Relaxed structures from a DFT study of interstitial Pt in ZnTe (F-43m)

They can include metastable forms and reference structures, such as a clean host or a free molecule. Learned potentials proposed many of the starting structures, and made any amorphous part.

A periodic cell (PtTe64Zn64, charge -1, net moment 1 μB), relaxed in r2SCAN+rVV10:
129
Lattice="-12.1628 0 12.1628 0 12.1628 12.1628 -12.1628 12.1628 0" pbc="T T T"
Zn -3.044 3.041 0
Zn -0.07 0.049 0.072
Zn -6.043 6.012 0.071
Zn -3.041 6.087 3.044
Zn -12.162 15.205 3.046
Zn -3.062 0.002 3.064
Zn -6.089 3.032 3.062
Zn -9.126 6.065 3.087
Zn -12.19 9.128 3.095
Te -4.564 4.565 4.566
Te -7.596 7.608 4.568
Te -10.636 10.65 4.567
Te -13.685 13.684 4.568
Zn -0.07 6.012 6.046
Zn -3.06 3.031 6.09
Zn -9.13 3.058 6.075
Zn -12.161 6.088 6.076
Zn -6.082 6.097 6.085
Zn -15.188 9.123 6.072
Zn -9.121 9.127 6.082
Zn -12.15 12.168 6.081
Te -7.599 4.567 7.601
Te -10.639 7.604 7.604
Te -4.565 7.608 7.599
Te -13.674 10.648 7.601
Te -7.596 10.645 7.597
Te -16.735 13.675 7.611
Te -10.629 13.678 7.59
Te -13.706 16.7 7.623
Zn -9.115 0.058 9.121
Zn -12.163 3.046 9.124
Zn -6.073 3.06 9.132
Zn -15.202 6.085 9.122
Zn -9.121 6.086 9.121
Zn -3.085 6.066 9.13
Zn -18.174 9.148 9.11
Zn -12.16 9.127 9.121
Zn -6.082 9.127 9.122
Zn -15.182 12.182 9.13
Zn -9.117 12.165 9.119
Zn -12.177 15.156 9.12
Zn -9.098 18.164 9.111
Zn -12.208 21.265 9.16
Te -10.642 4.567 10.644
Te -13.678 7.603 10.642
Te -7.603 7.604 10.641
Te -10.638 10.643 10.64
Te -4.565 10.649 10.638
Te -16.692 10.668 10.647
Te -19.748 13.707 10.648
Te -7.587 13.677 10.633
Te -10.605 16.593 10.609
Te -13.808 19.78 10.643
Te -13.697 13.687 10.665
Te -16.726 16.705 10.666
Zn -11.46 18.927 11.468
Zn -9.124 3.046 12.165
Zn -12.165 6.085 12.166
Zn -6.074 6.089 12.162
Zn -15.201 9.125 12.164
Zn -9.12 9.128 12.161
Zn -3.091 9.128 12.191
Zn -18.223 12.187 12.167
Zn -12.159 12.173 12.161
Zn -6.078 12.168 12.153
Zn -9.118 15.156 12.18
Zn -15.128 15.284 12.249
Zn -9.158 21.265 12.208
Te -13.553 16.858 13.553
Te -13.684 4.561 13.685
Te -16.714 7.603 13.696
Te -10.641 7.603 13.68
Te -13.683 10.646 13.685
Te -7.599 10.649 13.676
Te -19.753 10.65 13.656
Te -22.802 13.694 13.701
Te -16.702 13.702 13.681
Te -10.663 13.686 13.7
Te -4.565 13.684 13.688
Te -19.762 16.724 13.684
Te -7.621 16.701 13.707
Te -16.725 19.746 13.707
Te -13.71 22.796 13.713
Te -10.635 19.785 13.814
Zn -12.249 15.286 15.128
Zn -15.123 18.165 15.125
Zn -9.121 6.087 15.203
Zn -18.253 9.137 15.196
Zn -12.162 9.126 15.202
Zn -6.07 9.124 15.189
Zn -21.27 12.154 15.194
Zn -15.203 12.18 15.206
Zn -9.127 12.183 15.184
Zn -18.226 15.208 15.201
Te -13.692 7.604 16.718
Te -16.72 10.64 16.723
Te -10.644 10.669 16.695
Te -19.757 13.681 16.716
Te -13.676 13.703 16.705
Te -7.605 13.674 16.739
Te -22.802 16.713 16.716
Te -16.697 16.727 16.7
Te -10.664 16.705 16.728
Te -13.703 19.745 16.729
Te -19.744 19.77 16.697
Te -16.74 22.807 16.743
Zn -9.108 9.148 18.177
Zn -18.235 12.169 18.236
Zn -12.165 12.187 18.226
Zn -21.268 15.208 18.237
Zn -15.199 15.207 18.227
Zn -18.205 18.262 18.207
Zn -15.195 9.137 18.254
Zn -18.277 24.305 18.282
Te -22.819 19.758 19.559
Te -19.723 16.734 19.726
Te -16.694 19.77 19.747
Te -13.653 10.65 19.758
Te -16.714 13.681 19.759
Te -10.644 13.706 19.753
Te -13.682 16.724 19.764
Te -19.791 22.783 19.795
Zn -15.194 12.155 21.271
Zn -18.237 15.207 21.268
Pt -22.155 20.34 22.154
Te -13.698 13.693 22.804
Te -16.714 16.712 22.804
Te -19.556 19.76 22.824
Te -22.828 22.988 22.833

A periodic cell (PtTe64Zn64, charge +1, net moment 1 μB), relaxed in r2SCAN+rVV10:
129
Lattice="-12.1628 0 12.1628 0 12.1628 12.1628 -12.1628 12.1628 0" pbc="T T T"
Zn -0.143 0.048 0.14
Zn -6.053 5.979 0.138
Zn -9.182 9.146 0.061
Zn -9.124 12.148 3.046
Zn -6.09 3.016 3.074
Zn -0.023 3.033 3.057
Zn -9.135 6.08 3.083
Zn -3.053 6.062 3.052
Zn -12.167 9.107 3.085
Zn -6.09 9.119 3.054
Te -4.574 4.551 4.575
Te -7.603 7.601 4.571
Te -10.642 10.64 4.569
Te -13.694 13.669 4.575
Zn -3.074 3.015 6.09
Zn -9.126 3.055 6.082
Zn -0.142 5.976 6.051
Zn -12.174 6.078 6.106
Zn -6.093 6.081 6.093
Zn -15.199 9.127 6.084
Zn -9.128 9.12 6.091
Zn -3.055 9.119 6.089
Zn -12.165 12.158 6.09
Zn -6.09 12.161 6.09
Zn -9.135 15.194 6.084
Te -7.608 4.561 7.608
Te -10.647 7.599 7.608
Te -4.57 7.601 7.604
Te -13.682 10.639 7.605
Te -7.606 10.639 7.606
Te -16.74 13.669 7.616
Te -10.643 13.677 7.603
Te -13.729 16.679 7.645
Zn -9.098 0.072 9.099
Zn -12.166 3.046 9.137
Zn -6.082 3.055 9.124
Zn -15.207 6.09 9.136
Zn -9.127 6.083 9.126
Zn -3.082 6.08 9.134
Zn -12.165 9.123 9.127
Zn -6.091 9.121 9.127
Zn -18.187 9.17 9.102
Zn -3.047 12.149 9.124
Zn -15.188 12.174 9.121
Zn -9.126 12.159 9.126
Zn -12.157 15.181 9.136
Zn -6.085 15.194 9.134
Zn -9.104 18.178 9.11
Zn -0.063 9.148 9.181
Te -10.649 4.561 10.649
Te -13.685 7.599 10.648
Te -7.607 7.599 10.647
Te -10.646 10.641 10.646
Te -4.568 10.64 10.643
Te -7.603 13.677 10.643
Te -10.646 16.703 10.648
Te -16.701 10.663 10.653
Te -19.755 13.706 10.653
Te -13.687 13.68 10.653
Te -16.739 16.721 10.66
Te -13.718 19.75 10.657
Zn -9.138 3.046 12.164
Zn -12.173 6.078 12.172
Zn -6.106 6.078 12.173
Zn -15.201 9.118 12.164
Zn -9.127 9.123 12.164
Zn -3.086 9.107 12.167
Zn -18.242 12.177 12.158
Zn -12.17 12.156 12.168
Zn -6.091 12.159 12.165
Zn -15.204 15.21 12.169
Zn -9.136 15.181 12.158
Zn -3.058 15.197 12.184
Zn -12.152 18.258 12.152
Te -13.689 4.55 13.689
Te -16.718 7.599 13.701
Te -10.648 7.598 13.685
Te -19.76 10.63 13.67
Te -13.692 10.638 13.692
Te -7.605 10.639 13.682
Te -22.809 13.676 13.697
Te -16.726 13.684 13.688
Te -10.654 13.68 13.687
Te -4.574 13.669 13.695
Te -19.785 16.715 13.698
Te -13.681 16.727 13.682
Te -7.643 16.681 13.729
Te -16.742 19.748 13.695
Te -10.657 19.75 13.719
Te -13.729 22.752 13.73
Zn -9.136 6.09 15.205
Zn -12.165 9.118 15.2
Zn -6.084 9.128 15.198
Zn -15.21 12.166 15.209
Zn -9.122 12.174 15.187
Zn -18.248 15.205 15.206
Zn -12.171 15.21 15.204
Zn -15.202 18.241 15.202
Zn -15.235 24.322 15.235
Te -13.701 7.599 16.718
Te -16.729 10.64 16.729
Te -10.653 10.663 16.7
Te -19.77 13.678 16.725
Te -13.688 13.685 16.727
Te -7.616 13.669 16.741
Te -22.814 16.721 16.733
Te -16.726 16.721 16.727
Te -10.661 16.721 16.74
Te -13.694 19.749 16.743
Te -19.76 19.763 16.716
Te -16.743 22.794 16.744
Zn -9.104 9.169 18.184
Zn -12.158 12.178 18.241
Zn -15.207 15.206 18.248
Zn -18.236 18.264 18.235
Zn -18.266 24.317 18.265
Te -22.815 19.732 19.599
Te -13.67 10.631 19.761
Te -16.725 13.678 19.771
Te -10.653 13.705 19.758
Te -19.752 16.717 19.753
Te -13.698 16.716 19.786
Te -16.717 19.763 19.762
Te -19.782 22.799 19.781
Pt -21.992 20.542 21.979
Te -13.697 13.677 22.809
Te -16.734 16.722 22.815
Te -19.606 19.74 22.819
Te -22.827 22.966 22.833

A periodic cell (PtTe27Zn27, charge -2), relaxed in r2SCAN+rVV10:
55
Lattice="9.1221 0 -9.1221 0 9.1221 -9.1221 9.1221 9.1221 0" pbc="T T T"
Te 13.636 13.908 -16.781
Te 10.535 10.653 -16.659
Te 16.746 16.75 -16.719
Zn 18.192 15.18 -15.169
Zn 12.054 9.15 -15.124
Te 16.636 13.598 -13.764
Te 7.626 10.655 -13.681
Te 10.638 13.734 -13.677
Te 13.698 16.748 -13.674
Te 10.618 7.542 -13.64
Te 13.629 10.663 -13.434
Zn 6.134 6.078 -12.2
Zn 9.154 3.207 -12.136
Zn 12.093 6.029 -12.066
Zn 9.123 9.11 -12.148
Zn 15.214 9.159 -12.095
Zn 12.127 12.247 -12.092
Te 4.64 10.665 -10.776
Te 10.662 10.643 -10.656
Te 7.64 13.732 -10.662
Te 10.652 16.793 -10.651
Te 7.615 7.586 -10.636
Te 13.686 7.603 -10.648
Te 16.758 10.692 -10.644
Te 13.7 13.725 -10.642
Te 10.762 4.437 -10.516
Zn 9.208 6.05 -9.215
Zn 9.239 12.242 -9.181
Zn 12.137 15.232 -9.168
Zn 9.119 0.064 -9.11
Zn 6.108 3.084 -9.121
Zn 15.24 6.157 -9.143
Zn 12.184 9.138 -9.119
Zn 6.106 9.206 -9.147
Zn 3.803 11.468 -8.386
Te 7.836 10.711 -7.683
Te 7.649 4.583 -7.613
Te 4.603 7.337 -7.58
Te 10.631 7.625 -7.62
Te 13.693 10.674 -7.602
Te 10.662 13.735 -7.597
Pt 5.053 9.913 -7.005
Zn 5.889 12.13 -6.272
Zn 6.092 0.032 -6.081
Zn 3.056 3.09 -6.065
Zn 9.102 3.085 -6.069
Zn 12.145 6.179 -6.075
Zn 9.184 9.199 -6.108
Zn 6.139 6.018 -6.034
Te 7.598 7.678 -4.592
Te 4.567 4.585 -4.52
Te 10.646 10.701 -4.542
Zn 3.062 0.07 -3.064
Zn 6.125 3.089 -3.079
Zn 9.116 6.178 -3.067

A periodic cell (PtTe27Zn27, charge -2), relaxed in r2SCAN+rVV10 with forces of up to 0.11 eV/Å left:
55
Lattice="9.1221 0 -9.1221 0 9.1221 -9.1221 9.1221 9.1221 0" pbc="T T T"
Zn 12.176 12.152 -18.215
Zn 15.221 15.237 -18.225
Te 13.767 13.627 -16.847
Te 16.7 16.746 -16.651
Te 10.639 10.681 -16.645
Zn 9.156 6.111 -15.176
Zn 12.176 9.147 -15.144
Zn 9.079 12.191 -15.124
Zn 12.44 14.908 -14.749
Pt 14.185 13.27 -14.123
Te 10.665 7.6 -13.652
Te 13.777 10.541 -13.718
Te 16.9 13.623 -13.724
Te 7.621 10.613 -13.61
Te 13.609 16.967 -13.586
Te 10.41 13.727 -13.532
Zn 12.493 12.563 -12.445
Zn 14.777 14.921 -12.388
Zn 12.178 6.077 -12.129
Zn 15.202 9.144 -12.116
Zn 6.098 12.156 -12.116
Zn 9.12 9.063 -12.028
Te 7.519 7.374 -10.788
Te 10.787 10.624 -10.755
Te 10.66 4.534 -10.616
Te 13.693 7.602 -10.617
Te 4.588 10.622 -10.576
Te 16.698 10.683 -10.592
Te 7.599 13.653 -10.556
Te 10.594 16.765 -10.551
Te 13.572 13.713 -10.356
Zn 6.119 8.947 -9.243
Zn 9.282 12.086 -9.237
Zn 9.144 6.153 -9.107
Zn 12.065 9.07 -9.083
Zn 9.087 0.063 -9.036
Zn 6.053 3.065 -9.028
Zn 2.96 6.14 -8.959
Te 7.848 10.36 -7.814
Te 7.611 4.575 -7.567
Te 4.57 7.629 -7.557
Te 13.654 10.608 -7.586
Te 10.602 13.65 -7.557
Te 10.809 7.391 -7.492
Zn 6.502 11.959 -6.442
Zn 3.045 3.031 -6.056
Zn 9.277 8.954 -6.078
Zn 6.056 0.07 -6.012
Zn 6.09 6.096 -6.046
Te 10.614 10.627 -4.553
Te 4.574 4.539 -4.533
Te 7.594 7.628 -4.525
Zn 0.022 3.029 -3.011
Zn 2.972 0.112 -2.94
Zn 9.002 6.144 -2.916

A periodic cell (PtTe27Zn27, charge -2), relaxed in r2SCAN+rVV10:
55
Lattice="9.1221 0 -9.1221 0 9.1221 -9.1221 9.1221 9.1221 0" pbc="T T T"
Te 10.7 10.662 -16.783
Te 16.801 16.703 -16.76
Te 13.727 13.649 -16.741
Zn 12.165 9.185 -15.178
Zn 18.131 15.142 -15.081
Te 13.809 16.754 -13.969
Te 10.674 7.58 -13.742
Te 7.689 10.685 -13.745
Te 13.705 10.658 -13.673
Te 10.692 13.716 -13.709
Te 16.61 13.708 -13.555
Zn 9.291 9.19 -12.257
Zn 12.208 12.202 -12.172
Zn 9.174 15.227 -12.145
Zn 5.761 6.577 -11.834
Zn 3.666 8.711 -11.801
Te 7.865 7.697 -10.751
Te 10.64 4.547 -10.718
Te 13.703 7.587 -10.654
Te 16.755 10.655 -10.661
Te 4.661 10.884 -10.723
Te 10.687 10.688 -10.649
Te 13.655 13.61 -10.591
Te 7.675 13.679 -10.627
Te 10.599 16.678 -10.582
Pt 4.316 7.244 -9.942
Zn 5.959 8.991 -9.374
Zn 9.192 6.121 -9.199
Zn 6.11 3.059 -9.15
Zn 12.191 9.142 -9.134
Zn 9.012 12.011 -9.094
Zn 6.112 15.199 -9.124
Zn 11.821 14.924 -8.852
Te 7.648 4.601 -7.662
Te 10.657 7.623 -7.622
Te 7.479 10.469 -7.645
Te 13.708 10.673 -7.626
Te 10.448 13.429 -7.387
Te 4.513 7.523 -7.327
Zn 6.207 0.077 -6.22
Zn 9.191 3.096 -6.152
Zn 12.196 6.088 -6.159
Zn 6.187 12.153 -6.072
Zn 6.159 6.053 -6.05
Zn 9.158 9.202 -6.05
Zn 12.152 12.006 -5.943
Te 4.583 4.536 -4.601
Te 7.643 7.586 -4.543
Te 10.764 10.444 -4.402
Zn 9.154 12.125 -3.2
Zn 6.187 3.152 -3.112
Zn 3.07 6.079 -3.076
Zn 6.112 9.13 -3.042
Zn 3.071 3.113 -0.073
Zn 0.025 0.014 -0.033

A periodic cell (PtTe27Zn27, charge -1, net moment 1 μB), relaxed in r2SCAN+rVV10 with forces of up to 0.10 eV/Å left:
55
Lattice="9.1221 0 -9.1221 0 9.1221 -9.1221 9.1221 9.1221 0" pbc="T T T"
Zn 15.207 15.217 -18.205
Te 10.688 10.625 -16.709
Te 13.687 13.686 -16.715
Te 16.744 16.74 -16.716
Zn 9.113 6.1 -15.173
Zn 6.101 9.141 -15.191
Zn 9.162 12.157 -15.207
Zn 15.218 12.217 -15.185
Zn 12.18 15.212 -15.179
Zn 12.174 9.124 -15.125
Te 10.575 7.626 -13.659
Te 7.619 10.658 -13.675
Te 10.645 13.682 -13.677
Te 16.743 13.691 -13.655
Te 13.699 16.731 -13.665
Te 13.674 10.823 -13.642
Zn 15.149 9.08 -12.168
Zn 6.086 12.162 -12.15
Zn 9.15 3.067 -12.118
Zn 6.089 6.087 -12.138
Zn 3.052 9.134 -12.137
Zn 9.105 9.137 -12.134
Zn 12.131 12.22 -12.105
Zn 9.151 15.169 -12.117
Te 10.725 4.615 -10.699
Te 16.716 10.615 -10.677
Te 7.624 7.597 -10.633
Te 10.636 10.646 -10.607
Te 4.57 10.662 -10.635
Te 7.598 13.676 -10.612
Te 13.691 13.685 -10.614
Te 10.645 16.724 -10.632
Te 13.686 7.617 -10.542
Zn 9.192 6.083 -9.153
Zn 6.113 9.15 -9.156
Zn 9.138 0.035 -9.124
Zn 6.114 3.036 -9.139
Zn 12.155 3.075 -9.126
Zn 12.166 9.139 -9.074
Zn 9.105 12.156 -9.074
Zn 12.12 15.172 -9.121
Te 4.566 7.606 -7.79
Te 7.666 4.54 -7.641
Te 10.666 7.599 -7.589
Te 7.595 10.626 -7.56
Te 13.708 10.658 -7.592
Te 10.636 13.672 -7.564
Zn 3.063 3.037 -6.054
Zn 6.145 6.01 -6.127
Zn 9.193 9.148 -6.072
Pt 5.177 8.084 -5.19
Te 4.608 4.508 -4.576
Te 7.8 7.597 -4.551
Te 10.666 10.662 -4.536
Zn 3.206 6.235 -3.176

A periodic cell (PtTe27Zn27, charge -1, net moment 1 μB), relaxed in r2SCAN+rVV10:
55
Lattice="9.1221 0 -9.1221 0 9.1221 -9.1221 9.1221 9.1221 0" pbc="T T T"
Te 10.644 10.621 -16.718
Te 13.667 13.655 -16.712
Te 16.718 16.697 -16.706
Zn 9.108 12.132 -15.204
Zn 15.19 18.224 -15.186
Zn 15.147 12.19 -15.141
Zn 12.174 15.13 -15.14
Te 10.656 7.567 -13.688
Te 7.589 10.633 -13.688
Te 13.659 10.608 -13.651
Te 10.614 13.632 -13.652
Te 16.718 13.652 -13.659
Te 13.663 16.695 -13.672
Zn 9.138 9.114 -12.222
Zn 15.137 15.129 -12.175
Zn 12.117 12.108 -12.116
Zn 9.1 15.189 -12.14
Te 7.589 7.568 -10.855
Te 10.653 4.512 -10.665
Te 13.699 7.567 -10.646
Te 4.575 10.599 -10.625
Te 10.605 10.587 -10.605
Te 16.726 10.623 -10.637
Te 13.649 13.633 -10.615
Te 7.588 13.66 -10.645
Te 10.637 16.705 -10.638
Zn 9.111 5.981 -9.143
Zn 6.075 9.083 -9.071
Zn 12.212 9.1 -9.129
Zn 3.051 12.14 -9.122
Zn 15.19 12.119 -9.106
Zn 9.11 12.187 -9.108
Zn 6.079 15.179 -9.103
Zn 12.145 15.195 -9.098
Zn 9.12 18.231 -9.11
Pt 8.228 8.118 -8.258
Te 7.596 4.476 -7.61
Te 10.837 7.538 -7.61
Te 4.502 7.581 -7.584
Te 13.676 10.62 -7.586
Te 7.565 10.802 -7.568
Te 10.645 13.663 -7.589
Zn 6.158 6.137 -6.156
Zn 3.041 3.03 -6.057
Zn 9.068 9.048 -6.099
Zn 3.027 9.098 -6.07
Zn 9.115 15.179 -6.064
Te 4.582 4.561 -4.585
Te 10.617 10.577 -4.605
Te 7.583 7.574 -4.498
Zn 9.137 12.118 -3.061
Zn 6.059 3.033 -3.042
Zn 3.059 6.055 -3.043
Zn 6.083 9.098 -3.015
Zn 12.154 9.123 -3.04

A periodic cell (PtTe27Zn27, charge +2, net moment 2 μB), relaxed in HSE06 with forces of up to 0.11 eV/Å left:
55
Lattice="9.1221 0 -9.1221 0 9.1221 -9.1221 9.1221 9.1221 0" pbc="T T T"
Te 10.672 10.622 -16.705
Te 13.711 13.653 -16.699
Te 16.731 16.689 -16.718
Zn 9.15 6.083 -15.173
Te 10.661 7.577 -13.665
Te 7.62 10.621 -13.652
Te 13.71 10.601 -13.682
Te 16.746 13.668 -13.682
Te 10.684 13.514 -13.645
Te 13.829 16.704 -13.629
Pt 11.464 15.88 -12.856
Zn 9.143 3.059 -12.153
Zn 9.156 9.091 -12.152
Zn 6.185 6.019 -12.078
Zn 12.243 12.056 -12.082
Te 16.701 10.65 -10.685
Te 10.66 4.54 -10.632
Te 7.638 7.599 -10.612
Te 13.691 7.569 -10.636
Te 4.596 10.622 -10.608
Te 10.643 10.601 -10.616
Te 7.625 13.651 -10.615
Te 13.694 13.665 -10.636
Te 10.698 16.705 -10.494
Zn 9.008 0.126 -9.066
Zn 12.164 3.046 -9.118
Zn 9.147 6.057 -9.128
Zn 6.113 9.101 -9.089
Zn 12.175 9.082 -9.128
Zn 9.158 12.142 -9.093
Zn 15.2 12.153 -9.128
Zn 3.127 6.016 -9.02
Te 7.579 4.566 -7.628
Te 4.59 7.597 -7.565
Te 10.625 7.593 -7.612
Te 7.612 10.637 -7.592
Te 13.645 10.65 -7.626
Te 10.643 13.669 -7.578
Zn 6.139 0.124 -6.197
Zn 9.023 3.003 -6.182
Zn 12.184 6.099 -6.178
Zn 3.052 3.059 -6.062
Zn 6.076 6.056 -6.059
Zn 9.132 9.118 -6.072
Zn 3.051 9.091 -6.047
Zn 6.109 12.142 -6.045
Te 7.593 7.591 -4.58
Te 10.633 10.656 -4.573
Te 4.569 4.542 -4.544
Zn 3.044 0.118 -3.043
Zn 6.084 3.045 -3.042
Zn 3.052 6.064 -3.028
Zn 9.025 6.093 -3.022
Zn 6.077 9.081 -3.031
Zn 6.081 6.081 -0.001

A periodic cell (PtTe27Zn27, charge +2), relaxed in HSE06 with forces of up to 0.12 eV/Å left:
55
Lattice="9.1221 0 -9.1221 0 9.1221 -9.1221 9.1221 9.1221 0" pbc="T T T"
Te 10.676 10.632 -16.689
Te 13.702 13.621 -16.718
Te 16.732 16.687 -16.718
Te 10.663 7.577 -13.664
Te 13.705 10.61 -13.684
Te 10.668 13.544 -13.654
Te 16.757 13.66 -13.68
Te 13.847 16.67 -13.69
Te 7.637 10.634 -13.648
Pt 11.486 15.844 -12.834
Zn 9.143 3.057 -12.146
Zn 6.175 6.031 -12.097
Zn 9.152 9.087 -12.148
Zn 12.229 12.076 -12.098
Te 16.693 10.65 -10.677
Te 10.658 4.541 -10.631
Te 7.636 7.592 -10.611
Te 13.69 7.568 -10.636
Te 4.567 10.577 -10.634
Te 10.64 10.61 -10.623
Te 7.602 13.619 -10.619
Te 13.687 13.673 -10.642
Te 10.632 16.667 -10.477
Zn 9.031 0.167 -9.056
Zn 6.077 3.052 -9.129
Zn 9.153 6.071 -9.118
Zn 6.109 9.102 -9.093
Zn 12.17 9.09 -9.139
Zn 9.158 12.144 -9.088
Zn 3.107 6.029 -9.03
Te 7.585 4.568 -7.621
Te 4.592 7.59 -7.567
Te 10.649 7.598 -7.609
Te 7.617 10.627 -7.588
Te 13.652 10.65 -7.634
Te 10.646 13.662 -7.569
Zn 6.153 0.168 -6.178
Zn 9.047 3.018 -6.161
Zn 12.251 6.132 -6.178
Zn 3.058 3.058 -6.062
Zn 6.087 6.07 -6.053
Zn 3.057 9.088 -6.051
Zn 9.134 9.106 -6.07
Zn 0.033 6.079 -6.047
Zn 6.116 12.144 -6.047
Te 7.597 7.594 -4.555
Te 10.627 10.653 -4.579
Te 4.571 4.542 -4.546
Zn 3.016 0.093 -3.075
Zn 6.061 3.024 -3.038
Zn 3.053 6.061 -3.028
Zn 9.025 6.12 -2.956
Zn 6.068 9.088 -3.035
Zn 3.044 3.025 -0.018
Zn 6.076 6.075 -0.003

A periodic cell (PtTe27Zn27, charge +1, net moment 1 μB), relaxed in HSE06:
55
Lattice="9.1221 0 -9.1221 0 9.1221 -9.1221 9.1221 9.1221 0" pbc="T T T"
Te 10.658 10.651 -16.727
Te 13.691 13.683 -16.746
Te 16.696 16.675 -16.697
Zn 15.187 18.221 -15.183
Te 10.652 13.671 -13.851
Te 10.667 7.607 -13.696
Te 7.579 10.608 -13.665
Te 13.732 10.632 -13.736
Te 16.748 13.686 -13.693
Te 13.673 16.713 -13.675
Zn 9.144 3.068 -12.164
Zn 6.167 6.151 -12.198
Zn 9.165 9.134 -12.172
Zn 12.232 12.095 -12.209
Pt 11.491 14.474 -11.508
Te 10.656 4.575 -10.657
Te 13.695 7.606 -10.666
Te 16.725 10.65 -10.658
Te 10.67 10.652 -10.666
Te 7.595 13.682 -10.652
Te 13.851 13.675 -10.654
Te 7.641 7.636 -10.644
Te 4.581 10.671 -10.644
Te 10.648 16.872 -10.646
Zn 12.173 9.131 -9.161
Zn 9.158 12.197 -9.155
Zn 3.006 6.128 -9.067
Zn 9.147 6.098 -9.147
Zn 6.112 9.163 -9.14
Zn 9.002 0.054 -8.996
Zn 6.115 2.962 -9.005
Te 7.619 4.579 -7.617
Te 4.597 7.614 -7.633
Te 10.641 7.634 -7.64
Te 13.664 10.605 -7.579
Te 7.626 10.672 -7.625
Te 10.655 13.68 -7.595
Zn 12.198 6.149 -6.165
Zn 9.012 2.957 -6.119
Zn 3.059 3.064 -6.074
Zn 0.032 6.087 -6.07
Zn 6.088 6.096 -6.09
Zn 3.053 9.115 -6.102
Zn 9.145 9.166 -6.109
Zn 6.118 12.205 -6.114
Te 4.578 4.575 -4.576
Te 7.631 7.615 -4.6
Te 10.645 10.672 -4.578
Zn 3.086 0.085 -3.083
Zn 6.08 3.065 -3.054
Zn 3.058 6.094 -3.058
Zn 6.099 9.117 -3.05
Zn 9.063 6.143 -2.998
Zn 3.044 3.066 -0.022
Zn 6.07 6.085 -0.029

A periodic cell (PtTe27Zn27), relaxed in HSE06:
55
Lattice="9.1221 0 -9.1221 0 9.1221 -9.1221 9.1221 9.1221 0" pbc="T T T"
Te 13.694 13.686 -16.756
Te 10.645 10.63 -16.739
Te 16.69 16.687 -16.695
Zn 15.159 18.195 -15.158
Te 10.577 13.702 -13.89
Te 10.664 7.615 -13.698
Te 7.567 10.602 -13.665
Te 13.715 10.671 -13.72
Te 16.759 13.688 -13.694
Te 13.653 16.683 -13.652
Zn 9.138 3.054 -12.157
Zn 6.159 6.119 -12.173
Zn 9.159 9.136 -12.162
Zn 12.212 12.152 -12.211
Pt 11.473 14.432 -11.495
Te 10.659 4.575 -10.657
Te 13.697 7.614 -10.662
Te 16.728 10.633 -10.651
Te 10.675 10.653 -10.675
Te 7.613 13.709 -10.667
Te 7.64 7.631 -10.641
Te 4.584 10.673 -10.645
Te 13.876 13.712 -10.582
Te 10.65 16.872 -10.625
Zn 12.162 9.136 -9.157
Zn 9.176 12.216 -9.174
Zn 12.161 3.054 -9.135
Zn 3.061 6.112 -9.123
Zn 9.139 6.09 -9.133
Zn 6.11 9.16 -9.13
Zn 9.032 0.012 -9.042
Zn 6.112 2.944 -9.032
Te 7.609 4.561 -7.614
Te 4.583 7.627 -7.624
Te 10.645 7.63 -7.635
Te 13.664 10.602 -7.569
Te 7.64 10.682 -7.635
Te 10.668 13.704 -7.609
Zn 12.177 6.113 -6.151
Zn 9.028 2.937 -6.12
Zn 3.048 3.075 -6.084
Zn 0.035 6.085 -6.082
Zn 6.102 6.113 -6.098
Zn 3.064 9.139 -6.094
Zn 9.141 9.162 -6.105
Zn 6.12 12.204 -6.115
Te 4.583 4.581 -4.58
Te 7.623 7.632 -4.582
Te 10.652 10.671 -4.576
Zn 3.071 0.067 -3.059
Zn 3.062 6.101 -3.06
Zn 9.123 6.129 -3.058
Zn 6.087 9.139 -3.063
Zn 6.091 3.078 -3.042
Zn 6.081 6.08 -0.033

A periodic cell (PtTe27Zn27, charge -1, net moment 1 μB), relaxed in HSE06:
55
Lattice="9.1221 0 -9.1221 0 9.1221 -9.1221 9.1221 9.1221 0" pbc="T T T"
Te 10.642 10.632 -16.721
Te 13.696 13.665 -16.718
Te 16.688 16.71 -16.691
Zn 9.102 6.093 -15.162
Zn 15.156 18.211 -15.154
Te 10.63 13.694 -13.867
Te 10.652 7.608 -13.691
Te 7.573 10.614 -13.664
Te 13.737 10.64 -13.737
Te 16.717 13.668 -13.694
Te 13.646 16.69 -13.646
Zn 6.152 6.112 -12.168
Zn 9.122 9.103 -12.161
Zn 12.217 12.091 -12.203
Pt 11.316 14.27 -11.326
Te 13.687 7.604 -10.654
Te 10.703 10.541 -10.697
Te 10.644 4.559 -10.648
Te 7.605 7.632 -10.619
Te 4.581 10.636 -10.619
Te 16.717 10.633 -10.646
Te 7.492 13.706 -10.64
Te 13.866 13.697 -10.627
Te 10.634 16.878 -10.624
Zn 9.841 12.868 -9.834
Zn 9.06 0.023 -9.062
Zn 6.095 2.98 -9.063
Zn 9.127 6.093 -9.126
Zn 15.161 6.089 -9.104
Zn 12.161 9.095 -9.117
Zn 12.125 15.188 -9.075
Zn 6.155 9.206 -9.024
Te 7.745 10.791 -7.742
Te 7.596 4.554 -7.599
Te 4.572 7.607 -7.637
Te 10.617 7.628 -7.601
Te 13.662 10.612 -7.574
Te 10.637 13.697 -7.483
Zn 9.03 9.207 -6.151
Zn 6.174 12.107 -6.169
Zn 9.063 2.982 -6.093
Zn 6.084 6.116 -6.086
Zn 12.173 6.11 -6.148
Zn 3.069 9.118 -6.095
Zn 3.036 3.035 -6.05
Te 4.572 4.562 -4.572
Te 7.63 7.609 -4.577
Te 10.623 10.631 -4.577
Zn 0.003 3.047 -3.05
Zn 3.047 6.087 -3.05
Zn 6.093 9.117 -3.067
Zn 3.046 0.064 -3.038
Zn 6.058 3.041 -3.031
Zn 9.078 6.082 -3.006
Zn 3.049 3.049 -0.003
